DFT results

compound & space group & case & experimental value & theory & remark & result \\
\hline
monoclinic C$_{13}$H$_{10}$N$_4$O$_5$ & No. 5 & at 2 GPa & - & HISS & - & computed E$_g$^dir 3.129 eV \\
orthorhombic GaB$_2$As$_3$ & No. 44 & - & - & CAM-B3LYP & - & computed band gap 3.96 eV \\
monoclinic lithium triniobate & No. 14 & - & band gap 3.71 eV (powder, diffuse reflectance) & DFT-r2SCAN & - & computed band gap 3.59 eV \\
W2NbS5Te & P3m1 & - & - & SCAN+rVV10 & - & average DOS within approximately ±0.2 eV of the Fermi level 0.309 states/eV per atom \\
Ga4Fe4C & I4/mmm & - & - & MVS & - & average DOS within approximately ±0.2 eV of the Fermi level 0.727 states/eV per atom; spin polarization near the Fermi level -58.87 %; highest spin moment of any atom 2.579 μB \\
KSrCO3F & P-6m2 & -3% biaxial strain in the (0001) plane & - & DFT-PBEsol & without LO-TO splitting & highest Γ-point phonon frequency 1452 cm⁻¹ \\
tetragonal BaSb$_2$Nb$_2$O$_9$ & No. 139 & - & - & MACE-MPA-0+D3(BJ) (machine-learned potential) & without LO-TO splitting & highest Γ-point phonon frequency 750 cm⁻¹ \\
Ru5Co2Ni & R-3m & - & - & SCAN+rVV10 & - & average DOS within approximately ±0.2 eV of the Fermi level 0.898 states/eV per atom; spin polarization near the Fermi level -5.47 %; highest spin moment of any atom 2.111 μB \\